| crystal | space group | system | functional | remark | result | observed |
|---|---|---|---|---|---|---|
| Nb₆Cu₇ | R3̄m, rhombohedral | with the lattice vectors of Nb₆Pt₇ | HSE06 | - | theoretical band gap 0.00 eV | - |
| AgAs₂BiSe₆ | - | two-dimensional structure | revTPSS | - | mean electron effective mass 0.15 m_e | - |
| NiO₂ (nickel dioxide) | I4₁/amd, tetragonal | - | LDA | doubtful: it includes the strain energy of another functional's geometry | energy relative to the P-3m1 structure 173.3 meV/atom | - |
| NbMnNiAl | F4̄3m, cubic | - | r²SCAN+rVV10 | - | formation energy -0.24 eV/atom | - |
| MnMoO4 | C2/c | on the lattice of CuMoO4 | r²SCAN+rVV10 | - | largest spin moment on one atom 4.138 μB | - |
| Ba3FeSn2O9 | P-3m1 | at 10 GPa | LDA (VWN) | - | theoretical band gap 0.00 eV | - |
| BaSrZr₂O₆ | R3m, rhombohedral | - | PBEsol | - | theoretical band gap 3.30 eV | - |
| Mn8Co10NiPd | I4/mmm | at 2.5 GPa | MACE-MPA-0 (machine-learned potential) | - | volume 11.8 Å³/atom | - |
| TiMoS₄ | P6̄m2, hexagonal | +2% (0001) biaxial strain | GFN1-xTB (tight binding) | doubtful: it relaxed to a cell whose proportions differ from the given one's by over 8% | energy relative to the unstrained cell 8.165 meV/atom; mean in-plane stress, positive in tension 3.337 GPa | - |
| Ta₂Ru | C2/m, monoclinic | +2.4% [100] uniaxial strain, lateral dimensions fixed | r2SCAN | - | density of states within about 0.2 eV of the Fermi level 0.637 states/eV per atom; energy relative to the unstrained cell 8.719 meV/atom; uniaxial stress, positive in tension 6.937 GPa | - |
| ZrAu₄ | I4/m, tetragonal | +1% (001) biaxial strain | MACE-MPA-0 (machine-learned potential) | - | energy relative to the unstrained cell 1.109 meV/atom; mean in-plane stress, positive in tension 0.942 GPa | - |
| Ba₃SrPd₄Te₄ | C2, monoclinic | -0.75% (010) biaxial strain | MACE-MPA-0 (machine-learned potential) | - | energy relative to the unstrained cell 0.770 meV/atom; mean in-plane stress, positive in tension -0.561 GPa | - |
| Ta₂VMn₃ | P6₃/mmc, hexagonal | - | MACE-MPA-0 (machine-learned potential) | - | lowest optical phonon at the zone centre (negative if imaginary) 64.03 cm⁻¹ | - |
| TiSnNbS₆ | P3̄1c, trigonal | - | MS-PBEl | - | density of states within about 0.4 eV of the Fermi level 0.243 states/eV per atom | - |
| LiRu3C | Pm-3m | on the lattice of LiFe3C | PBEsol+SOC | - | theoretical band gap 0.00 eV | - |
| FeCoCd | P3m1, trigonal | - | PET-OMat-S (machine-learned potential) | - | formation energy 0.36 eV/atom | - |
| CdSc₂SnO₆ | R3, rhombohedral | uniaxially strained by -0.5% along [0001] | HSE06+BSE | - | reflectance at 589 nm 14.21 %; refractive index at 589 nm 2.210 | - |
| Ta₈Nb₂CrMo | I4/mmm, tetragonal | - | SG4 | - | density of states within about 0.4 eV of the Fermi level 1.211 states/eV per atom | - |
| La₂Bi | I4/mmm, tetragonal | - | r2SCAN | - | theoretical band gap 0.00 eV | - |
| CdZn₃SnO₆ | R3m, rhombohedral | - | PBEsol | - | formation energy -1.37 eV/atom | - |
| RuCo6Ag3 | P3m1 | +3.6% uniaxial strain along [1-100], other dimensions held | PBEsol | - | mean distance to the nearest neighbour 2.486 Å; shortest distance from Co to its first shell of neighbours 2.375 Å; longest distance from Co to its first shell of neighbours 2.766 Å | - |
| Hf₂ZrMo₃N₆ | P6̄2m, hexagonal | - | PBEsol | - | density of states within about 0.4 eV of the Fermi level 0.298 states/eV per atom | - |
| AgAuZnSiTe₄ | I4̄, tetragonal | - | PET-MAD-S 1.6 (machine-learned potential) | - | volume 29.6 Å³/atom | - |
| Zn₈SeTe₇ | Fmm2, orthorhombic | - | r2SCAN | - | density 5.589 g/cm³; mean distance to the nearest neighbour 2.588 Å; lattice constant a 8.567 Å; lattice constant b 17.13 Å; lattice constant c 12.11 Å; mean distance from the Zn site to its 4 nearest neighbours 2.623 Å | - |
| CuMnO₂ | P1̄, triclinic | uniaxially strained by -2% along [100] | PBEsol | - | mean electron effective mass 0.99 m_e | - |
| MoTlF₆ | R3̄, rhombohedral | - | PBEsol | doubtful | lattice constant c 16.45 Å | c = 7.885 Å (powder XRD) |
| Ag₇Ge | Fm3̄m, cubic | with the lattice vectors of Pd₇Ge | PBEsol | - | bulk modulus 234 GPa | - |
| CdTa₂Mo | P4/mmm, tetragonal | - | RPA@r²SCAN | - | formation energy 0.10 eV/atom | - |
| UGe₂ (uranium digermanide) | Cmmm, orthorhombic | +1.5% (100) biaxial strain | LDA | - | net magnetic moment 0.49 μB/atom | unstrained UGe2 (orthorhombic, ferromagnetic, Cmmm): saturation moment per atom = 0.4667 μB |
| Ca3Zn2Ga | P-3m1 | - | OFR2 | - | theoretical band gap 0.00 eV | - |
| Cu₂AuGaSe₄ | I4̄2m, tetragonal | -1% (100) biaxial strain | r2SCAN | - | lattice constant c 10.94 Å; density 6.656 g/cm³; mean distance to the nearest neighbour 2.408 Å; shortest distance from Au to its first shell of neighbours 2.552 Å; longest distance from Au to its first shell of neighbours 2.552 Å; strain normal to the (100) plane 1.665 % | - |
| Sn3Si5C8 | P3m1 | at 1 GPa | r²SCAN+rVV10 | - | lattice constant a 2.990 Å; lattice constant c 26.80 Å; density 4.743 g/cm³; mean distance to the nearest neighbour 1.883 Å; shortest distance from Si to its first shell of neighbours 1.811 Å; longest distance from Si to its first shell of neighbours 1.902 Å | - |